Simulation summary

HSE gives Au₂HfIn (Fm3̄m, No. 225) a mean atomic volume of 19.2 Å^3/atom. In the lab, Au2HfIn (Fm-3m) shows a volume of 17.28 Å³/atom (diffraction).
rVV10 predicts that HfS₅SeZr₂ (Cm, No. 8) has a mean atomic volume of 23.5 Å^3/atom.
PET-MAD-S 1.6 (machine-learned potential) predicts that F₆InLa (Fm3̄m, No. 225) (+2% biaxial strain in the (001) plane) has a mean atomic volume of 22.3 Å^3/atom.
HISS gives CSi₅ (P6̄m2, No. 187) a mean atomic volume of 16.4 Å^3/atom.